At the optPBE-vdW level, the (110) surface of InNiBi (F-43m) (9.0 Å film) shows a DOS within ~0.2 eV of EF of 0.395 states/eV per atom.
At the DFT (PBEsol) level, TlCrOsO6 (P312) shows a bulk modulus B of 46 GPa.
According to HSE06 hybrid DFT, Li6Ba4TaNbN8 (C2) has a calculated E_gap of 3.44 eV.
According to N12-SX, rhombohedral copper indium sulfide(11-20) surface (R3m) (5.8 Å thick layer) has a calculated direct band gap of 1.136 eV. Measurements on bulk CuInS2 (chalcopyrite, I-42d) find a band gap of 1.53 eV.
At the vdW-DF2 level, monoclinic Ba2CN2I2 (C2/m) shows a calculated direct band gap of 3.606 eV.
At the r2SCAN meta-GGA level, hexagonal ordered Zr0.5Ti0.5As(11-20) surface (P63mc) (5.5 Å thick layer) shows a ⟨dNN⟩ of 2.496 angstrom, a film thickness (nucleus to nucleus) of 4.087 angstrom and a shortest interatomic contact of 2.431 angstrom.
At the DFT (PBEsol) level, monoclinic CoPt (P21/m) shows a DOS within ~0.4 eV of EF of 1.023 states/eV per atom, a near-EF spin polarization of -61.60 % and a largest on-site spin moment of 1.885 μ_B. Measurements on CoPt (P4/mmm) find an ordered moment of 1.7 μB (for Co, on a powder).
At the GAM level, trigonal LaScNi2Sn2 (P-3m1) shows a c33 of 101.4 GPa, a c44 of 52.46 GPa and a Voigt-Reuss-Hill Poisson ratio ν_VRH of 0.242.
At the r2SCAN meta-GGA level, orthorhombic Cr3Co(001) surface (Cmcm) (8.0 Å thick layer) (remark: doubtful: it includes the strain energy of another functional's geometry) shows a surface energy γ of 2.96 J/m².
At the HSE06 hybrid DFT level, Zn4As5P3 (P1) shows a calculated E_gap of 1.94 eV.
According to DFT (PBEsol), Co substituting for Ni in Ta5Ni4P4 (P-1) (1 in 8) has a DOS within ~0.4 eV of EF of 0.454 states/eV per atom.
At the DFT (PBEsol) level, an indium atom occupying a magnesium lattice site (14-fold site) in rhombohedral Mg4Rh2AuCu (R-3m) (site fraction 1/16) (remark: doubtful) shows an energy of substitution of -0.04 eV.